First-principles data

1. Bi2RbF7 (Cmm2): DFT (PBE) hole mass in the heaviest direction 3.63 mₑ, density-of-states mass of the holes 2.50 mₑ, holes' distance to the next band at their edge 0.80 eV, holes' least distance to the next band, among the states near their edge 0.39 eV, ratio of the heavier carrier's mean mass to the lighter one's 1.39, mean mass of the heavier carrier 1.33 mₑ
2. indium zinc sulfide (ZnIn2S4) (P21/m): r2SCAN+rVV10 hole mass in the heaviest direction 6.79 mₑ, holes' distance to the next band at their edge 0.23 eV, electrons' least distance to the next band, among the states near their edge 0.44 eV, holes' least distance to the next band, among the states near their edge 0.13 eV, mean hole mass within the layers 4.40 mₑ
3. HgCaO2 (R-3m): DFT (r2SCAN) hole mass in the heaviest direction 2.39 mₑ, holes' distance to the next band at their edge 0.00 eV, electrons' least distance to the next band, among the states near their edge 3.66 eV, holes' least distance to the next band, among the states near their edge 0.00 eV, distance from the electrons' edge to the other spin's 0.00 eV, distance from the holes' edge to the other spin's 0.00 eV
4. cotunnite-type lead dibromide (Pnma): DFT (r2SCAN) hole mass in the heaviest direction 3.12 mₑ, holes' distance to the next band at their edge 0.08 eV, electrons' least distance to the next band, among the states near their edge 0.00 eV, holes' least distance to the next band, among the states near their edge 0.00 eV, mean mass of the heavier carrier in r2SCAN 1.86 mₑ, ratio of the heavier carrier's mean mass to the lighter one's in r2SCAN 2.31
5. indium(III) phosphide (InP): r2SCAN+rVV10 hole mass in the heaviest direction 0.47 mₑ, holes' distance to the next band at their edge 0.00 eV, electrons' least distance to the next band, among the states near their edge 3.20 eV, holes' least distance to the next band, among the states near their edge 0.00 eV, distance from the electrons' edge to the other spin's 0.00 eV, distance from the holes' edge to the other spin's 0.00 eV; vs observed: hole mass = 0.64 m_e (weighted average)
6. anti-Ruddlesden-Popper Ba4Sb2O: r2SCAN+rVV10 hole mass in the heaviest direction 4.47 mₑ, holes' distance to the next band at their edge 0.00 eV, electrons' least distance to the next band, among the states near their edge 0.43 eV, holes' least distance to the next band, among the states near their edge 0.00 eV, distance from the electrons' edge to the other spin's 0.00 eV, distance from the holes' edge to the other spin's 0.00 eV
7. PbBaS2 (R-3m): r2SCAN+rVV10 hole mass in the heaviest direction 0.78 mₑ, holes' distance to the next band at their edge 0.78 eV, electrons' least distance to the next band, among the states near their edge 1.26 eV, holes' least distance to the next band, among the states near their edge 0.67 eV, distance from the electrons' edge to the other spin's 0.00 eV, distance from the holes' edge to the other spin's 0.00 eV
8. Mn2SeS (R-3m): r2SCAN+rVV10 hole mass in the heaviest direction 0.76 mₑ, holes' distance to the next band at their edge 0.00 eV, electrons' least distance to the next band, among the states near their edge 0.63 eV, holes' least distance to the next band, among the states near their edge 0.00 eV
9. stannite-type ZnCu2SiTe4: DFT (r2SCAN) hole mass in the heaviest direction 0.44 mₑ, holes' distance to the next band at their edge 0.00 eV, electrons' least distance to the next band, among the states near their edge 0.81 eV, holes' least distance to the next band, among the states near their edge 0.00 eV
10. NiAs-type BaO (P63/mmc): DFT (r2SCAN) hole mass in the heaviest direction 1.80 mₑ, holes' distance to the next band at their edge 0.92 eV, electrons' least distance to the next band, among the states near their edge 2.28 eV, holes' least distance to the next band, among the states near their edge 0.00 eV, mean mass of the heavier carrier 1.22 mₑ, ratio of the heavier carrier's mean mass to the lighter one's 2.09
11. Mg2SrAs2 (P-3m1): DFT (r2SCAN) hole mass in the heaviest direction 0.69 mₑ, holes' distance to the next band at their edge 0.00 eV, electrons' least distance to the next band, among the states near their edge 1.34 eV, holes' least distance to the next band, among the states near their edge 0.00 eV, distance from the electrons' edge to the other spin's 0.00 eV, distance from the holes' edge to the other spin's 0.00 eV
12. Ca3PCl3 (Pm-3m): r2SCAN+rVV10 hole mass in the heaviest direction 0.61 mₑ, holes' distance to the next band at their edge 0.00 eV, electrons' least distance to the next band, among the states near their edge 0.00 eV, holes' least distance to the next band, among the states near their edge 0.00 eV, limited density-of-states mass of the electrons 1.31 mₑ
13. ZnMg4O5 (I4/mmm): DFT (r2SCAN) (remark: or more) hole mass in the heaviest direction 50 mₑ
14. zinc molybdenum oxide (ZnMoO4) (Fd-3m): DFT (r2SCAN) hole mass in the heaviest direction 2.29 mₑ, holes' distance to the next band at their edge 0.00 eV, electrons' least distance to the next band, among the states near their edge 0.00 eV, holes' least distance to the next band, among the states near their edge 0.00 eV
15. SnRb2Br4 (Cmce): r2SCAN+rVV10 (remark: or more) hole mass in the heaviest direction 50 mₑ
16. 2H-tungsten(IV) selenide: DFT (r2SCAN) hole mass in the heaviest direction 0.95 mₑ, holes' distance to the next band at their edge 0.84 eV, electrons' least distance to the next band, among the states near their edge 0.00 eV, holes' least distance to the next band, among the states near their edge 0.36 eV, mean mass of the heavier carrier 0.93 mₑ; vs observed: WSe2 (1H monolayer, P63/mmc): hole mass = 0.42 m_e (monolayer, doped, scanning SET compressibility)
17. Mg2SrSb2 (P-3m1): r2SCAN+rVV10 hole mass in the heaviest direction 0.51 mₑ, holes' distance to the next band at their edge 0.01 eV, electrons' least distance to the next band, among the states near their edge 1.14 eV, holes' least distance to the next band, among the states near their edge 0.00 eV, distance from the electrons' edge to the other spin's 0.00 eV, distance from the holes' edge to the other spin's 0.00 eV
18. zinc selenogallate (ZnGa2Se4) (Pmm2): DFT (r2SCAN) hole mass in the heaviest direction 31.28 mₑ, holes' distance to the next band at their edge 1.41 eV, electrons' least distance to the next band, among the states near their edge 1.28 eV, holes' least distance to the next band, among the states near their edge 0.79 eV, distance from the electrons' edge to the other spin's 0.00 eV, distance from the holes' edge to the other spin's 0.00 eV
19. chromium monoselenide (CrSe) (P42/mmc): r2SCAN+rVV10 hole mass in the heaviest direction 1.33 mₑ, holes' distance to the next band at their edge 0.39 eV, electrons' least distance to the next band, among the states near their edge 0.06 eV, holes' least distance to the next band, among the states near their edge 0.30 eV
20. LiRbO (Pnma): DFT (r2SCAN) hole mass in the heaviest direction 23.11 mₑ, holes' distance to the next band at their edge 0.03 eV, electrons' least distance to the next band, among the states near their edge 1.47 eV, holes' least distance to the next band, among the states near their edge 0.00 eV
21. In2Sr3As4 (C2/c): r2SCAN+rVV10 hole mass in the heaviest direction 0.67 mₑ, holes' distance to the next band at their edge 0.46 eV, electrons' least distance to the next band, among the states near their edge 0.30 eV, holes' least distance to the next band, among the states near their edge 0.39 eV, distance from the electrons' edge to the other spin's 0.00 eV, distance from the holes' edge to the other spin's 0.00 eV
22. antimony selenide bromide (SbSeBr) (P3m1): r2SCAN+rVV10 hole mass in the heaviest direction 1.00 mₑ, density-of-states mass of the holes 1.99 mₑ, holes' distance to the next band at their edge 1.68 eV, holes' least distance to the next band, among the states near their edge 1.53 eV
23. ThBaBr6 (Pmma): r2SCAN+rVV10 hole mass in the heaviest direction 7.58 mₑ, holes' distance to the next band at their edge 0.06 eV, electrons' least distance to the next band, among the states near their edge 0.00 eV, holes' least distance to the next band, among the states near their edge 0.00 eV, mean hole mass within the layers 3.15 mₑ
24. InTeBr (P21/c): r2SCAN+rVV10 hole mass in the heaviest direction 2.09 mₑ, holes' distance to the next band at their edge 0.38 eV, electrons' least distance to the next band, among the states near their edge 0.00 eV, holes' least distance to the next band, among the states near their edge 0.24 eV, mean electron mass within the layers 0.64 mₑ
25. ZrTe2Br2 (C2/m): r2SCAN+rVV10 hole mass in the heaviest direction 15.82 mₑ, holes' distance to the next band at their edge 0.81 eV, electrons' least distance to the next band, among the states near their edge 0.53 eV, holes' least distance to the next band, among the states near their edge 0.59 eV, mean mass of the heavier carrier 0.92 mₑ, contrast between the electrons' and the holes' directions 24.8
26. Ba2ZnTeO6 (R-3m): r2SCAN+rVV10 hole mass in the heaviest direction 2.90 mₑ, holes' distance to the next band at their edge 0.39 eV, least vertical distance from the electrons' band to the next, near its edge 1.66 eV, holes' least distance to the next band, among the states near their edge 0.00 eV, distance from the electrons' edge to the other spin's 0.00 eV, distance from the holes' edge to the other spin's 0.00 eV
27. ZnAsSe3 (R-3): r2SCAN+rVV10 hole mass in the heaviest direction 9.62 mₑ, holes' distance to the next band at their edge 0.54 eV, electrons' least distance to the next band, among the states near their edge 0.34 eV, holes' least distance to the next band, among the states near their edge 0.00 eV, mean hole mass within the layers 0.57 mₑ
28. SnLi2TeO6 (R3): DFT (r2SCAN) hole mass in the heaviest direction 4.37 mₑ, density-of-states mass of the holes 11.06 mₑ, holes' distance to the next band at their edge 0.17 eV, holes' least distance to the next band, among the states near their edge 0.00 eV
29. BiLiTe2 (R-3m): DFT (r2SCAN) hole mass in the heaviest direction 0.882 mₑ, holes' distance to the next band at their edge 0.46 eV, complexity factor of the electrons 2.4
30. SnCd3P2S2 (Pmc21): r2SCAN+rVV10 hole mass in the heaviest direction 16.4 mₑ, holes' distance to the next band at their edge 0.21 eV, electrons' least distance to the next band, among the states near their edge 0.48 eV, holes' least distance to the next band, among the states near their edge 0.16 eV, mean mass of the heavier carrier 0.53 mₑ
31. MgTeO4 (Cmmm): DFT (r2SCAN) hole mass in the heaviest direction 2.23 mₑ, holes' distance to the next band at their edge 0.76 eV, least vertical distance from the electrons' band to the next, near its edge 2.56 eV, holes' least distance to the next band, among the states near their edge 0.69 eV, distance from the electrons' edge to the other spin's 0.00 eV, distance from the holes' edge to the other spin's 0.00 eV
32. TaBiSr2O6 (Cmc21): DFT (r2SCAN) hole mass in the heaviest direction 22.6 mₑ, holes' distance to the next band at their edge 0.67 eV, electrons' least distance to the next band, among the states near their edge 0.62 eV, holes' least distance to the next band, among the states near their edge 0.57 eV, distance from the electrons' edge to the other spin's 0.00 eV, distance from the holes' edge to the other spin's 0.00 eV